Benchmark for tetragonal SrCuO2

Lattice constant c. Measurements give 3.432 Å (powder), 3.433 Å and 3.43 Å (tetragonal). Calculations give 3.423 Å with DFT-PBEsol, 3.381 Å with DFT (LDA), 3.478 Å with DFT-PBE and 3.449 Å with DFT-r2SCAN.

Lattice constant a. Measurements give 3.93 Å (tetragonal). Calculations give 3.852 Å with DFT (LDA), 3.951 Å with DFT-PBE, 3.906 Å with DFT-r2SCAN and 3.894 Å with DFT-PBEsol.